Formula, Symmetry, System, Theory, Remark, Result, measured
B2NSb, P3m1, -, LDA, doubtful: it includes the strain energy of another functional's geometry, formation energy 0.71 eV per atom, -
VWCN, P3m1, uniaxially strained by -1.6% along [1-100], MACE-MPA-0 (machine-learned potential), -, "energy relative to the unstrained cell 2.316 meV/atom; uniaxial stress, positive in tension -4.964 GPa", -
TiVGe2 (titanium vanadium germanide), Pmm2, "(100) biaxial strain, ε = -3%", r2SCAN, -, lattice constant a 3.100 Å; lattice constant b 3.978 Å; lattice constant c 4.892 Å; density 6.717 g/cm³; mean distance to the nearest neighbour 2.614 Å; shortest distance from V to its first shell of neighbours 2.604 Å, -
intermetallic In6GaBi, P4/mmm, -, PBEsol, -, lowest optical phonon at the zone centre (negative if imaginary) 23.41 cm⁻¹, -
karrooite (MgTi2O5), Cmcm, -, MACE-MPA-0 (machine-learned potential), -, formation energy -3.16 eV per atom, "formation enthalpy -2509 kJ/mol (298 K, NIST-JANAF thermochemical tables)"
K3Ag3SbAs, R3m, at 3 GPa, HISS, -, onset of strong absorption (10 per μm) 2.321 eV; reflectance at 589 nm 31.12 %; refractive index at 589 nm 3.484; extinction coefficient at 589 nm 0.353; refractive index at 193 nm 1.201; extinction coefficient at 193 nm 1.578, -
C8H21NO4Se, P-1, -, HISS+SOC, -, calculated band gap 6.90 eV, -
ordered Sn0.75Si0.25SSe, P2/m, -, r2SCAN+D3(BJ), doubtful, hole mass (harmonic mean over directions) 0.513 m_e, -
PbSn2Se3 (lead tin selenide), P-3m1, -, mBEEF, -, formation energy -0.38 eV per atom, -
intermetallic Fe7Al, I4/mmm, "(001) biaxial strain, ε = +3.6%", MEAM (force field), -, volume 12.4 Å³ per atom, -
ordered Sr0.5Ca0.5Ni4Sn2, I422, "(110) biaxial strain, ε = +2.4%", HSE06, -, density of states within about 0.4 eV of the Fermi level 0.412 states/eV per atom, -
K2PdHg2Cl8, C2/m, "+3% biaxial strain in the (100) plane, other dimensions held", PBEsol, -, calculated band gap 1.80 eV, -
CoSnTe, P21/c, -, SevenNet-l3i5 (machine-learned potential), -, volume 20.8 Å³ per atom, -
HfW3N4 (hafnium tungsten nitride), C2/m, -, PET-MAD-S 1.6 (machine-learned potential), -, bulk modulus 308 GPa, -
CaPtSe3 (calcium platinum selenide), P63/mmc, -, HSE06, doubtful: it includes the strain energy of another functional's geometry, formation energy -0.80 eV per atom, -
intermetallic MnCo, Pnma, -, MACE-MPA-0 (machine-learned potential), -, formation energy 0.00 eV per atom, -